Calculated properties

Formula	Space group	System	Theory	Remark	Result	experiment
Sn2CSi5	#35	-	PBEsol	-	lattice constant a 7.545 Å; lattice constant b 7.758 Å; lattice constant c 5.526 Å; density 4.003 g/cm³; mean distance to the nearest neighbour 2.199 Å; shortest distance from C to its first shell of neighbours 1.981 Å	-
TiN	Fm-3m	on the lattice of ZrN	PBE	-	density of states within about 0.2 eV of the Fermi level 0.607 states/eV per atom; mean Fermi velocity 5.280 10⁵ m/s; shear modulus (Hill average) 77.85 GPa; Young's modulus (Hill average) 178.6 GPa; elastic constant C11 134.9 GPa; elastic constant C12 59.15 GPa	unstrained TiN (NaCl type, Fm-3m): Young's modulus = 390 GPa; unstrained TiN (cubic, Fm-3m): shear modulus = 192 GPa
niobium phosphide	#109	-	PBEsol	-	bulk modulus 204 GPa	bulk modulus = 207 GPa (synchrotron XRD in a diamond anvil cell)
TiWSi4	#22	+1.6% (001) biaxial strain	RPBE	-	volume 14.4 Å³ per atom	-
wurtzite GaN	P63mc	+1% uniaxial strain along [1-100]	GW (G0W0 from PBE)	-	computed band gap 2.47 eV	unstrained GaN (P63mc): band gap = 3.44 eV (direct)
NbWSe2S2	P3m1	-	r2SCAN+rVV10	-	density of states within about 0.2 eV of the Fermi level 0.448 states/eV per atom	-
ordered Sn0.25Ge0.75O2	#12	uniaxial strain ε = -1% along [001]	rigid-ion Morse (force field)	-	volume 10.0 Å³ per atom	-
Ga7As6Sb	#119	-	GFN1-xTB (tight binding)	-	shear modulus (Hill average) 26.70 GPa; Young's modulus (Hill average) 69.12 GPa; elastic constant C11 96.06 GPa; elastic constant C12 28.53 GPa; elastic constant C13 43.00 GPa; elastic constant C33 82.55 GPa	-
AlTaSe4	#187	-	PBE+rVV10L	doubtful	density of states within about 0.4 eV of the Fermi level 0.685 states/eV per atom	-
cesium bromide	#225	using the CsCl cell parameters	r2SCAN	-	computed band gap 5.24 eV	unstrained CsBr (Pm-3m): band gap = 7.3 eV
forsterite (magnesium orthosilicate)	-	P = 5 GPa	PBE	-	computed smallest direct gap 4.909 eV	Mg2SiO4 (forsterite, Pnma) at ambient pressure: band gap = 7.8 eV
PbGeSe3	R3m	on the lattice of PbSiSe3	TPSS	-	density of states within about 0.2 eV of the Fermi level 0.310 states/eV per atom	-